First-principles data

Formula; Symmetry; Case; Method; Cell volume per atom [Å³ per atom]; experiment
rhombohedral Al3In2P5; R3m; biaxially strained by +1.5% in the (10-10) plane; PBEsol; 23; -
tetragonal Hf4V5; I4/mmm; -; PBEsol; 17; -
tetragonal GaGe3Ir4La2; P-4m2; -; HSE06; 19; -
cubic Co5Zr; F-43m; -; PBEsol; 12; -
2H-BaNiO3; P63/mmc; +2% biaxial strain in the (11-20) plane; PET-OMAD-S+D3(BJ) (machine-learned potential); 13; unstrained BaNiO3 (P63/mmc): volume 13.20 Å³/atom (diffraction)
tetragonal NS2; P4_2nm; -; MACE-MPA-0+D3(BJ) (machine-learned potential); 20; -
C22H12S4; P-1; at 2 GPa; HSE06+D3; 10; C22H12S4 (P-1) at ambient pressure: volume 10.92 Å³/atom (93 K, diffraction)
tetragonal As4BeMgSi2; I-4; biaxially strained by -1% in the (001) plane; HSE06; 21; -
triclinic Al3AsGa3N3P2; P1; -; r2SCAN; 15; -
Ca4BiTe2Br; P2; -; HSE06; 32; -
β-cesium lead bromide; -; uniaxial [001] strain of -3%; r2SCAN; 40; unstrained CsPbBr3 (Pnma): volume 39.83 Å³/atom (diffraction)
orthorhombic Au2Zr; Cmmm; -; r2SCAN; 19; -
tetragonal Ba2CdPb7; P-4m2; -; mBEEF; 36; -
tetragonal CdNi6Ta; P4/mmm; biaxially strained by -2% in the (001) plane; r2SCAN; 12; -
CdMgSe2; Cmc21; -; HSE06; 26; -
orthorhombic CoLaPb2; Cmcm; -; PET-OMat-S (machine-learned potential); 26; -
Co3Pt; I4/mmm; -4.5% uniaxial strain along [001]; MACE-MPA-0 (machine-learned potential); 12; -
monoclinic niobium oxide dichloride; C2/m; -; SCAN+rVV10; 20; -
tetragonal Al8Cu; I4/mmm; -; HSE06; 16; -
monoclinic AsLiSeTe; Cm; -; r2SCAN; 25; -
CdMg5; P-62m; -; PET-MAD-S 1.6 (machine-learned potential); 22; -
α-Mg2V2O7; P21/c; -3% uniaxial strain along [010]; PBEsol; 12; unstrained Mg2V2O7 (P21/c): volume 11.74 Å³/atom (diffraction)
triclinic Mg4SSe4Zn; P1; -; HSE06; 25; -
orthorhombic uranium borocarbide; Cmcm; biaxially strained by +0.8% in the (001) plane; PET-OMat-S (machine-learned potential); 12; -
triclinic CaO5SrTe; P1; -; HSE06; 16; -
hexagonal AgAlZr; P-62m; -; PBEsol; 18; -
LiHgSeH; R-3m; -; HSE06; 19; -
rhombohedral O8TaV3; R-3; -; r2SCAN; 10; -
tetragonal AlCFeSc2; P4/mmm; under an applied pressure of 9 GPa; LDA; 14; -
triclinic Ag3Au4CdIn; P-1; P-1 ordering, 67% unlike pairs; PET-OMat-S (machine-learned potential); 19; -
orthorhombic O3PbZn2; Immm; -; LDA; 12; -
Al2SiSe; R-3m; -; r2SCAN; 18; -